DFT results

orthorhombic B5N3P2 [Imm2], C_N (site 2 of 2), 1 in 21 by SevenNet-0 (machine-learned potential) → energy of substitution 0.76 eV
tetragonal Cu8Sb [I4/mmm], H_i×, 27-atom cell by HSE06 → DOS near E_F (about ±0.4 eV) 0.230 states/eV per atom
orthorhombic BaZnO2 [Cmcm] by PBEsol → bulk modulus B_0 101 GPa
orthorhombic Ca6Pt5Au [Immm] by r²SCAN+SOC → calculated VBM–CBM gap 0.00 eV
orthorhombic Ir6CoGa5 [Immm] by PBEsol → net magnetic moment μ 0.20 μ_B/atom
Li4CuNBr2 [Immm] by HISS+SOC → effective mass of electrons 0.46 m_e
Ni2AuCu [P4mm], (110) surface, 5.7 Å film by HSE06 → DOS near E_F (about ±0.2 eV) 0.244 states/eV per atom, DOS spin polarization near E_F 0.99 %, largest on-site spin moment 1.013 μB
monoclinic ordered SrCuSi1.75Ge0.25 [Cm] by r2SCAN → DOS near E_F (about ±0.4 eV) 0.273 states/eV per atom, ω_max(Γ) of the simulation cell 400.4 cm⁻¹
triclinic Zn2Sn2P2BiSb [P1] by PET-MAD-S 1.6 (machine-learned potential) → bulk modulus B_0 53 GPa
orthorhombic BiSeI [Pnma] by r2SCAN → a 8.962 angstrom, cell parameter along the b axis 4.259 angstrom, length of lattice vector c 11.01 angstrom; vs experimental value: a = 8.707, b = 4.22, c = 10.584 Å (on the paper's own axes)
tetragonal YNiSi [I4_1md], Cu_Ni, 1 in 10 by TM → DOS near E_F (about ±0.4 eV) 0.698 states/eV per atom
tetragonal Sr2Pt3InGe4 [P-4m2], V_Pt× (5-fold site), 30-atom cell by r2SCAN → mean outward displacement of first-shell atoms from the defect site -0.049 angstrom, maximum displacement of a host atom from its unrelaxed position 0.196 angstrom
Pt8In2P [P4/mmm], neutral P-on-Pt antisite (site 3 of 3), 33-atom cell, from the pure elements by PBEsol → formation energy E_f 1.28 eV
trigonal CaCuAs [P31m], Cd_Cu, 1 in 9 by HSE06 (remark: doubtful: it includes the strain energy of another functional's geometry) → energy of substitution 0.95 eV
tetragonal CaIr4Si2 [P4_2/mnm] by PBEsol → second-order elastic constant C33 379.0 GPa, second-order elastic constant C44 81.44 GPa, polycrystalline Poisson's ratio ν (Hill average) 0.325, speed of sound (longitudinal, polycrystalline) 5.051 km/s, polycrystalline transverse sound velocity 2.573 km/s, Debye temperature derived from elastic moduli 344.1 K
orthorhombic ZrTaCo2Ni2 [Imm2] by BEEF-vdW → cell volume per atom 13.4 Å3/atom
rhombohedral LiFePb2O6 [R3], V_Pb× (site 2 of 2), 40-atom cell by PBEsol → DOS near E_F (about ±0.4 eV) 0.219 states/eV per atom, DOS spin polarization near E_F -80.27 %, total magnetic moment per cell 8.108 μB, largest on-site spin moment 1.693 μB
Pt2S2SeTe [P3m1], Sb substituting for Te (site 2 of 2), 1 in 6 by HSEsol → DOS near E_F (about ±0.4 eV) 0.108 states/eV per atom
orthorhombic TiMoSi [Pnma], (001) face, 4.0 Å film by r²SCAN+D3(BJ)-ATM → work function Φ 4.56 eV
tetragonal Y2SiS [I4_1/amd], Cl_S, 25% Cl by SOGGA11 → DOS near E_F (about ±0.4 eV) 0.200 states/eV per atom
orthorhombic ZrPdSn [Pnma], (010) face, 9.0 Å film by r2SCAN (remark: doubtful: it includes the strain energy of another functional's geometry) → E_surf 1.48 J/m^2
tetragonal MgHf2Zr [P4mm] by PBEsol → cell volume per atom 21.9 Å3/atom
orthorhombic CoNi5Zn6 [Cmmm], (010) face, 5.8 Å film by r2SCAN → DOS near E_F (about ±0.2 eV) 0.514 states/eV per atom
trigonal Rh7Co2 [P-31m] by r²SCAN+rVV10 (remark: not the ground state) → net magnetic moment μ 0.82 μ_B/atom